Bi2PdO4 (I4cm): calculated and measured properties

Volume. In the lab it is 15.69 Å³/atom (diffraction). Calculations give 16.52 Å³/atom with r2SCAN.